{"formula": "LiUO2(AsO4)·4H2O", "sg": "P4/n", "xc": "r2SCAN and r2SCAN+rVV10", "static relative permittivity": 6.3}
{"formula": "orthorhombic CaTi2O4", "sg": "No. 63", "xc": "PBEsol+U", "static relative permittivity": 17.6}
{"formula": "LiMnAs", "sg": "P4/nmm", "xc": "r2SCAN and HSE06", "static relative permittivity": 11.1}
{"formula": "monoclinic Rb2Zn3O4", "sg": "No. 15", "xc": "DFT-r2SCAN", "static relative permittivity": 9.5}
{"formula": "rhombohedral dialuminum trisulfide", "sg": "No. 167", "xc": "DFT-r2SCAN", "static relative permittivity": 14.4}
{"formula": "monoclinic stannous hydrogen phosphate", "sg": "No. 14", "xc": "r2SCAN and r2SCAN+rVV10", "static relative permittivity": 22.0}
{"formula": "monoclinic caesium tetrabromocadmate", "sg": "No. 14", "xc": "r2SCAN and r2SCAN+rVV10", "remark": "has imaginary modes", "static relative permittivity": 6.5}
{"formula": "hexagonal La3NiInS7", "sg": "No. 173", "xc": "r2SCAN and HSE06", "static relative permittivity": 16.2}
{"formula": "trigonal Cs4Au6S5", "sg": "No. 157", "xc": "r2SCAN and r2SCAN+rVV10", "static relative permittivity": 6.8}
{"formula": "nowackiite (Cu6Zn3As4S12)", "xc": "DFT-r2SCAN", "static relative permittivity": 12.2}
{"formula": "ReGaSi", "sg": "P4/nmm", "xc": "DFT-r2SCAN", "static relative permittivity": 44.1}
{"formula": "monoclinic BaY4Si5O17", "sg": "No. 11", "xc": "DFT-r2SCAN", "static relative permittivity": 9.7}
{"formula": "tetragonal C14H24FeKN8", "sg": "No. 87", "xc": "r2SCAN+rVV10 and HSE06", "static relative permittivity": 4.1}
{"formula": "inverse perovskite Ba3SiO", "xc": "r2SCAN and r2SCAN+rVV10", "static relative permittivity": 34.5}
{"formula": "tetragonal Cs7Cd3Br13", "sg": "No. 140", "xc": "r2SCAN and r2SCAN+rVV10", "static relative permittivity": 6.9}
{"formula": "BiSc2TaO8", "sg": "Cmmm", "xc": "DFT-r2SCAN", "static relative permittivity": 28.7}
{"formula": "Bi2OS2", "sg": "P4/nmm", "xc": "r2SCAN and r2SCAN+rVV10", "static relative permittivity": 135.0}
{"formula": "SrAs", "sg": "P-6m2", "xc": "r2SCAN and r2SCAN+rVV10", "static relative permittivity": 12.4}
{"formula": "orthorhombic Ba4P3", "sg": "No. 55", "xc": "r2SCAN and r2SCAN+rVV10", "static relative permittivity": 23.2}
{"formula": "CaNi(CO3)2", "sg": "R-3", "xc": "r2SCAN+U and HSE06", "static relative permittivity": 7.5}
{"formula": "orthoferrite EuFeO3", "xc": "PBEsol+U", "static relative permittivity": 29.2}
{"formula": "Y2Ag2Te3S", "sg": "Cm", "xc": "r2SCAN and r2SCAN+rVV10", "static relative permittivity": 18.8}
{"formula": "Mg2PdO4", "sg": "Imma", "xc": "DFT-r2SCAN", "static relative permittivity": 9.0}
{"formula": "rhombohedral CaLaNS", "sg": "No. 160", "xc": "DFT-r2SCAN", "static relative permittivity": 21.9}
{"formula": "orthorhombic Mg3Fe2O7", "sg": "No. 36", "xc": "r2SCAN+U and HSE06", "static relative permittivity": 23.2}
{"formula": "tetragonal Ta2Ir2GaSb", "sg": "No. 122", "xc": "DFT-r2SCAN", "static relative permittivity": 24.9}
{"formula": "beta-magnesium molybdate", "sg": "No. 12", "xc": "DFT-r2SCAN", "static relative permittivity": 7.1, "measured": "static permittivity 7 (polycrystal, microwave measurement)"}
{"formula": "double perovskite Ca2InOsO6", "xc": "r2SCAN and HSE06", "static relative permittivity": 17.5}
{"formula": "tetragonal MgSb2O4", "sg": "No. 135", "xc": "DFT-r2SCAN", "static relative permittivity": 9.1}
{"formula": "orthorhombic calcium dicarbide", "sg": "No. 71", "xc": "DFT-r2SCAN", "static relative permittivity": 8.8}
{"formula": "beta-sodium disulphide", "sg": "No. 194", "xc": "DFT-r2SCAN", "static relative permittivity": 7.0}
{"formula": "hexagonal BaCa2Y6O12", "sg": "No. 174", "xc": "DFT-r2SCAN", "static relative permittivity": 21.6}